Calculated properties

## TiNb4 (R-3m)
PBEsol results
frequency of the lowest Γ-point optical mode (negative values denote imaginary frequencies): 130.8 cm-1

## NiSi₂ (P4/mmm, tetragonal)
r²SCAN results
frequency of the lowest Γ-point optical mode (negative values denote imaginary frequencies): 194.6 cm-1

## ordered RbMg₀.₅Cd₀.₅F₃ (Fm-3m, cubic)
vdW-DF-C09 results
frequency of the lowest Γ-point optical mode (negative values denote imaginary frequencies): 64.94 cm-1

## ordered In₀.₇₅Ga₀.₂₅P (P-4m2, tetragonal)
HSE06 results
frequency of the lowest Γ-point optical mode (negative values denote imaginary frequencies): 64.08 cm-1

## Y3Co2Ga (P4/mmm), -2.25% biaxial strain in the (001) plane, other dimensions held
PBEsol results
frequency of the lowest Γ-point optical mode (negative values denote imaginary frequencies): 71.68 cm-1

## MgY₂F₈ (C2/m, monoclinic)
PBEsol results
frequency of the lowest Γ-point optical mode (negative values denote imaginary frequencies): 107.8 cm-1
average electronic part of the relative permittivity: 2.385
zero-frequency electronic refractive index (directional average): 1.544

## BaO (P6₃/mmc, hexagonal), from an initial WZ structure
PBEsol results
frequency of the lowest Γ-point optical mode (negative values denote imaginary frequencies): 75.88 cm-1
mean phonon thermal conductivity κ_ph at a temperature of 300 K: 5.195 W/m-K
κ_lat ⊥ c at 300 K: 4.495 W/m-K
κ_L,c(300 K): 6.596 W/m-K
average lattice thermal conductivity of the isotopically pure crystal at 300 K: 5.206 W/m-K
experimental value: BaO (Fm-3m): thermal conductivity = 3 W/(m K) (ceramic, 298 K), thermal conductivity = 2.3 W/(m K) (300 K)

## Cu2HgGeS2Te2 (Fmm2), +1.6% biaxial strain in the (010) plane, other dimensions held
PET-OMat-S (machine-learned potential) results
frequency of the lowest Γ-point optical mode (negative values denote imaginary frequencies): 17.45 cm-1